DFT results

Al2BSb3 [P3m1]
functional: PET-OMAD-S (machine-learned potential)
average volume per atom: 25 Å³ per atom

InBP2 [R-3m]
functional: DFT (r2SCAN)
remark: without LO-TO splitting
highest-frequency Γ mode without LO–TO splitting: 404 cm-1

zinc-blende GaAs [F-43m]
functional: PBE0
computed band gap E_g: 1.9 eV
measured: band gap = 1.43 eV (bulk)

SiSn [R-3m]
functional: RPBE
average volume per atom: 29 Å³ per atom

KLiSe [P4/nmm]
functional: SCAN
average volume per atom: 24 Å³ per atom
measured: volume = 24.62 Å³/atom (diffraction)

zincblende indium arsenide [F-43m]
functional: DFT (PBEsol)
shear modulus (VRH average): 25.85 GPa
modulus of elasticity (Hill average): 67.19 GPa
elastic constant C11: 78.49 GPa
elastic constant C12: 44.49 GPa
elastic constant C44: 34.25 GPa
ν_VRH: 0.299
measured: shear modulus = 29.5 GPa (isotropic average of measured elastic constants), Young's modulus = 74 GPa, C11 = 83.3 GPa (cubic, 298 K), C12 = 45.3 GPa (single crystal, 300 K), C44 = 39.59 GPa (single crystal, 293 K), Poisson's ratio = 0.28 (polycrystal)

cubic boron arsenide, +2.4% [001] uniaxial strain
functional: MACE-MPA-0 (machine-learned potential)
average volume per atom: 14 Å³ per atom
measured: unstrained BAs (F-43m): volume = 13.63 Å³/atom (diffraction)

InSbNAs [P3m1]
functional: DFT (PBEsol)
average volume per atom: 22 Å³ per atom